hexagonal diamond Si (space group P63/mmc) (+0.5% uniaxial strain along [0001]) was studied in PET-MAD-S 1.6 (machine-learned potential), where its volume equals 20 Å³ per atom. In experiments on unstrained Si (Fd-3m), the volume is 20.02 Å³/atom (diffraction). TaV3 (space group Fm-3m) was studied in r2SCAN+SOC, where its volume equals 14 Å³ per atom. Within HISS, W3Ti (space group Fm-3m) is found to have a volume of 16 Å³ per atom. Ti4Nb3 (space group R-3m) was studied in HSE06, where its volume equals 17 Å³ per atom. Within PBEsol, In3GaSb4 (space group Pmm2) is found to have a volume of 33 Å³ per atom. LaPdMgGa2 (space group F222) was studied in SevenNet-l3i5 (machine-learned potential), where its volume equals 21 Å³ per atom. Within vdW-DF-C09, YTeCl (space group P4/nmm) is found to have a volume of 25 Å³ per atom. Within PET-OMat-S (machine-learned potential), rhombohedral Al4C3 is found to have a volume of 12 Å³ per atom. Experimentally, it has a volume of 11.42 Å³/atom (diffraction). AgGaS2 (space group R3m) was studied in PET-MAD-S 1.6 (machine-learned potential), where its volume equals 19 Å³ per atom. Experiment gives AgGaS2 (I-42d) a volume of 21.15 Å³/atom (diffraction). Within r²SCAN, Mg4RhCd (space group P4/mmm) is found to have a volume of 19 Å³ per atom. Within LDA, WPt3 (space group P4/mmm) is found to have a volume of 15 Å³ per atom. Sr2ZnTeO6 (space group C2/m) was studied in r²SCAN, where its volume equals 13 Å³ per atom. Fe4PdPt3 (space group C222) was studied in PBEsol, where its volume equals 13 Å³ per atom. GeSi11C2 (space group R3m) (-0.8% uniaxial strain along [0001]) was studied in r²SCAN, where its volume equals 17 Å³ per atom. Sr2HfS4 (space group Pbam) was studied in r²SCAN, where its volume equals 25 Å³ per atom. Li4Ge4As3P (space group R3m) was studied in PET-OMat-S (machine-learned potential), where its volume equals 20 Å³ per atom. KN3 (space group R-3m) was studied in r²SCAN, where its volume equals 20 Å³ per atom. Measurements on KN3 (I4/mcm) find a volume of 16.62 Å³/atom (diffraction). BiTeF (space group P63mc) was studied in r²SCAN, where its volume equals 28 Å³ per atom. WMoPt2 (space group I4/mmm) was studied in LDA, where its volume equals 15 Å³ per atom. Within r²SCAN, Pt2Cl5F3 (space group Cm) is found to have a volume of 19 Å³ per atom. Within vdW-DF3-opt1, V2S (space group P4/nmm) is found to have a volume of 14 Å³ per atom. La2Y2Sn2O (space group I4/mmm) was studied in LDA, where its volume equals 25 Å³ per atom. Within PBEsol, Ba2LaTaO6 (space group R-3) (biaxial ε_∥ = -2%, (0001) plane) is found to have a volume of 16 Å³ per atom. GaBi3Se3Te3 (space group Pm) was studied in LDA, where its volume equals 29 Å³ per atom. SrZnNBr (space group R-3m) was studied in PET-MAD-S 1.6+D3(BJ) (machine-learned potential), where its volume equals 19 Å³ per atom. Within HSE06+D3(BJ), In2Te5 (space group C2/m) (+2.25% [010] uniaxial strain) is found to have a volume of 32 Å³ per atom. Experimentally, unstrained In2Te5 (C2/c) has a volume of 35.19 Å³/atom (diffraction). Na2ZrCl6 (space group I4/m) was studied in r2SCAN+D3(BJ)-ATM, where its volume equals 26 Å³ per atom. Fr2CsAgF6 (space group Fm-3m) was studied in r²SCAN, where its volume equals 23 Å³ per atom. Al4AsSb3 (space group I-42m) was studied in PET-OMat-S (machine-learned potential), where its volume equals 28 Å³ per atom. B19 MoIr was studied in LDA, where its volume equals 14 Å³ per atom. In experiments on it, the volume is 14.64 Å³/atom (diffraction). Within vdW-DF3-opt1, MgScRu (space group P-62m) is found to have a volume of 17 Å³ per atom. Within r²SCAN, PoO2 (space group Fm-3m) is found to have a volume of 14 Å³ per atom. When PoO2 (Fm-3m) is measured, the volume is 15.33 Å³/atom (diffraction).